Computed values

Formula; Space group; System; Theory; Remark; Result; lab value
RbCsZnO2; I4mm; -; N12; -; "GH 10.09 GPa; Hill-averaged Young's modulus 26.37 GPa; stiffness matrix element C11 31.03 GPa; stiffness matrix element C12 12.80 GPa; stiffness matrix element C13 17.96 GPa"; -
B2NP; R3m, no. 160; -; r2SCAN; -; formation energy from the elements -0.4 eV per atom; -
TaRbSe2; P-6m2, no. 187; -; SCAN+rVV10; -; mh* (harmonic average over directions) 0.575 m_0; -
Ru3Ti2Y; P4/mmm, no. 123; -; PBEsol; -; "stiffness matrix element C33 316.5 GPa; stiffness matrix element C44 62.32 GPa; Voigt-Reuss-Hill Poisson ratio ν_VRH 0.313; polycrystalline P-wave velocity 5.810 km/s; speed of sound (shear waves, polycrystal) 3.033 km/s; θD from elastic constants 403.9 K"; -
D022 Al3Nb; -; -; PBEsol; -; "near-Fermi-level density of states (DOS, window half-width ≈ 0.4 eV) 0.175 states/eV per atom; highest zone-center phonon frequency of the computed cell 361.5 cm⁻¹"; -
CoRuHfSc; F-43m, no. 216; -; SOGGA; -; cell volume per atom 15 Å³/atom; -
ScRbTe2; P6_3/mmc, no. 194; ε_biax = -0.8% in the (0001) plane; PET-OMAD-S (machine-learned potential); -; cell volume per atom 32 Å³/atom; -
full-Heusler GaCo2Fe; -; +0.75% axial strain in the [111] direction; SCAN+rVV10; -; cell volume per atom 11 Å³/atom; unstrained GaCo2Fe (Fm-3m): volume = 11.80 Å³/atom (diffraction)
Ag3RuSc4; P4/mmm, no. 123; -; LDA; -; formation energy from the elements -0.4 eV per atom; -
LaIr2B2N; I4/mmm; +0.8% uniaxial strain along [001]; HSE06; -; "near-Fermi-level density of states (DOS, window half-width ≈ 0.2 eV) 0.102 states/eV per atom; ΔE vs. the undeformed cell 0.542 meV/atom; stress along the uniaxial loading direction (positive for tension) 1.975 GPa"; -
Hf3BN2; Immm, no. 71; biaxially strained by -2.25% in the (001) plane, cell otherwise fixed; CHGNet 0.3.0 (machine-learned potential); without LO-TO splitting; highest phonon wavenumber at q = 0 (without LO–TO splitting) 549 cm⁻¹; -
NiPtIrTi; Pmmm, no. 47; -; PET-OMat-S (machine-learned potential); -; lowest zone-center optical phonon frequency (negative if imaginary) 111.8 cm⁻¹; -
InCoSi; P2_1/m, no. 11; ε_biax = +2% in the (010) plane; PBEsol+DMFT; -; "largest persistent d-electron local moment in the paramagnet 0.112 Bohr magnetons; largest instantaneous d-shell magnetic moment 1.335 Bohr magnetons; effective mass enhancement 1.232"; -
CuTi3; Fm-3m, no. 225; -; HSE12s; without LO-TO splitting; highest phonon wavenumber at q = 0 (without LO–TO splitting) 273 cm⁻¹; -
Ga4Pb3BaO10; P1, no. 1; -; GW (G0W0@r2SCAN); -; calculated VBM–CBM gap 3.8 eV; -
ordered In0.5Ga0.5P; Cmmm, no. 65; -; r2SCAN; -; cell volume per atom 24 Å³/atom; -
In2BiRbCl6; R3, no. 146; -; SevenNet-l3i5 (machine-learned potential); -; cell volume per atom 37 Å³/atom; -
Cu3Ta; Pm-3m, no. 221; -; rVV10; -; calculated VBM–CBM gap 0.0 eV; -
In3Pd2; P-3m1, no. 164; -; HSE06; -; formation energy from the elements -0.7 eV per atom; formation enthalpy = -285 kJ/mol (at 300 K, by direct drop calorimetry)
TlCsO2; R-3m, no. 166; -; PBEsol; -; formation energy from the elements -1.0 eV per atom; -
Pt2Ti; Immm, no. 71; -; HSEsol; -; cell volume per atom 15 Å³/atom; -
V2B3; Cmcm; +2% uniaxial strain along [100]; PBEsol; -; lowest zone-center optical phonon frequency (negative if imaginary) 189.9 cm⁻¹; -
zinc-blende CdTe; -; [001] axis strained by +3%, remaining dimensions unchanged; PET-OMat-S (machine-learned potential); -; "ΔE vs. the undeformed cell 4.538 meV/atom; stress along the uniaxial loading direction (positive for tension) 1.312 GPa"; -
InPdMg5; P4/mmm, no. 123; -; r2SCAN+SOC; -; cell volume per atom 21 Å³/atom; -
RuNb; P4/nmm, no. 129; -; PBEsol; -; "near-Fermi-level density of states (DOS, window half-width ≈ 0.2 eV) 1.027 states/eV per atom; Fermi velocity averaged over the Fermi surface 2.933 10⁵ m/s; directionally averaged bare plasma frequency 4.885 eV; bare in-plane plasma frequency ωp,ab 5.417 eV; ωp ∥ c 3.591 eV; orientationally averaged ρλ figure of merit 8.979 10⁻¹⁶ Ω m²"; -
NbAlO4; P2/c, no. 13; -; PET-MAD-S 1.6 (machine-learned potential); -; "GH 90.30 GPa; Hill-averaged Young's modulus 237.3 GPa; Voigt-Reuss-Hill Poisson ratio ν_VRH 0.314; polycrystalline P-wave velocity 8.103 km/s; speed of sound (shear waves, polycrystal) 4.220 km/s; θD from elastic constants 651.8 K"; -
ordered Mg0.2Zn0.8S0.2Te0.8; I-4, no. 82; -; PBE0-1/3; -; "stiffness matrix element C33 71.97 GPa; stiffness matrix element C44 31.10 GPa; Voigt-Reuss-Hill Poisson ratio ν_VRH 0.302; polycrystalline P-wave velocity 4.064 km/s; speed of sound (shear waves, polycrystal) 2.165 km/s; θD from elastic constants 238.4 K"; -
ScMgNO; P4/mmm, no. 123; +1.2% axial strain in the [001] direction; SCAN; -; cell volume per atom 11 Å³/atom; -
LaAgZnSb2; P3m1; -; SOGGA; without LO-TO splitting; highest phonon wavenumber at q = 0 (without LO–TO splitting) 174 cm⁻¹; -
ordered Sc0.5Ga0.5N; R-3m, no. 166; +1% axial strain in the [0001] direction; r2SCAN; -; "ΔE vs. the undeformed cell 1.302 meV/atom; stress along the uniaxial loading direction (positive for tension) 4.124 GPa"; -
CuRh2Hf; Fm-3m, no. 225; -; HSE06; -; formation energy from the elements -0.8 eV per atom; -
ordered AlP0.2Sb0.8; Imm2, no. 44; -; PET-MAD-S 1.6 (machine-learned potential); -; cell volume per atom 27 Å³/atom; -